Computed values

[r²SCAN] (110) intermetallic TaW surface (Pm-3m, cubic), 11.5 Å slab: electron work function = 4.84 eV
[GGA-PBE] (110) intermetallic TaWMo2 surface (Fm-3m, cubic), 6.8 Å slab: electron work function = 4.69 eV
[r2SCAN+rVV10] TaSnS3Se (Pm), sheet, 2 layers (remark: doubtful): electron work function = 5.43 eV
[PW91] (110) B2 LiAg surface, 6.7 Å slab: electron work function = 3.57 eV
[WC] (110) body-centered cubic niobium surface, 7.0 Å slab: electron work function = 4.97 eV [experiment: work function 4.63 eV ((110) face)]
[GGA-PBEsol] Ni2ZnCu (Fm-3m), (110) surface, 8.0 Å film: electron work function = 4.88 eV
[GGA-PBEsol] Li2AuSn (F-43m), (110) surface, 4.6 Å film: electron work function = 3.89 eV
[GGA-PBEsol] Pt2GeSi (Pmn21), (100) surface, 3.7 Å film (remark: doubtful): electron work function = 4.86 eV
[DFT-LDA] HfSeTe (P3m1, trigonal), freestanding sheet, number of layers: 1: electron work function = 5.03 eV
[GGA-PBE] C2P2Te, freestanding sheet: electron work function = 5.26 eV
[DFT-LDA] Cr (chromium) (Im-3m, cubic), (001) face, 12.7 Å slab (remark: doubtful): electron work function = 4.18 eV [experiment: Cr (Im-3m): work function 4.6 eV (clean surface)]
[rev-vdW-DF2] C (Fmmm), sheet, 2 layers: electron work function = 4.34 eV [experiment: C (graphene, P63/mmc): work function 4.5 eV (monolayer, UPS)]
[GGA-PBE] (100) intermetallic Ru3Ir surface (Imm2, orthorhombic), 5.4 Å slab: electron work function = 4.67 eV
[GGA-PBE] ordered Zr0.5Ti0.5Si, (100) thin film, roughly 7 angstroms thick, using the ordered phase's crystallographic axes, outermost titanium atoms replaced by tungsten: electron work function = 4.10 eV
[r²SCAN] WAs2 (tungsten diarsenide) (C2/m, monoclinic), (100) face, 4.0 Å slab: electron work function = 4.59 eV
[r²SCAN] TiS (P63/mmc), (10-10) surface, 11.3 Å film: electron work function = 3.97 eV
[vdW-DF-cx] Ni2B (dinickel boride) (I4/mcm, tetragonal), (101) face, 4.8 Å slab: electron work function = 5.12 eV
[SCAN] TaC (tantalum carbide), (001) thin film, thickness ≈ 9 Å, Zr substituted for the outermost Ta: electron work function = 3.09 eV
[GGA-PBE] (11-20) α-manganese telluride surface (P6_3/mmc, hexagonal), 6.3 Å slab (remark: not the ground state): electron work function = 4.53 eV [experiment: MnTe (P63/mmc): work function 5.14 eV (film, UPS)]
[GGA-PBEsol] (100) FeTeS surface (Pmn2_1, orthorhombic), 3.6 Å slab (remark: doubtful): electron work function = 4.75 eV
[WC] (110) intermetallic Zr2OsCu surface (P4/mmm, tetragonal), 9.2 Å slab: electron work function = 4.01 eV
[DFT-LDA] ScGe2SbS5 (P3m1, trigonal), freestanding sheet, 2 ML (remark: doubtful): electron work function = 6.67 eV
[GGA-PBEsol] Ti, (10-10) film, about 14 Å thick, with Ta for the outermost Ti (remark: doubtful): electron work function = 3.99 eV
[GGA-PBE] (110) intermetallic PdSn4 surface (Ccce, orthorhombic), 8.4 Å slab: electron work function = 4.16 eV
[GGA-PBE] GeP3 (germanium triphosphide) (R-3m, rhombohedral), (10-11) face, 15.4 Å slab: electron work function = 4.33 eV
[GGA-PBE] MnP-type WP (Pnma), (100) surface, 11.5 Å film: electron work function = 4.92 eV
[vdW-DF-cx] CdCl2-type CoCl2 (R-3m), sheet, 1 layer: electron work function = 6.12 eV
[DFT-LDA] NbSe2 (niobium diselenide) (P6_3/mmc, hexagonal), freestanding sheet, 2 ML (remark: doubtful): electron work function = 5.81 eV
[GGA-PBE] NiSi (nickel monosilicide), (001) thin film, thickness ≈ 8 Å, Al substituted for the outermost Si: electron work function = 3.98 eV
[GGA-PBE] (010) ordered Zr1.5Ti0.5N surface (Amm2, orthorhombic), 11.5 Å slab: electron work function = 3.35 eV
[vdW-DF2] Mo2ReS3Se3 (Cm, monoclinic), freestanding sheet, number of layers: 1 (remark: doubtful): electron work function = 4.47 eV
[GGA-PBEsol] (100) intermetallic Ni3Fe surface (I4/mmm, tetragonal), 7.0 Å slab: electron work function = 4.81 eV